How well do first-principles methods describe SrP2O6 (P21/c)?

Volume
- calculated, r2SCAN0: 13.74 Å³/atom
- calculated, hybrid DFT (HSE06): 14.14 Å³/atom
- calculated, DFT (r2SCAN): 13.89 Å³/atom
- expt.: 13.76 Å³/atom (diffraction)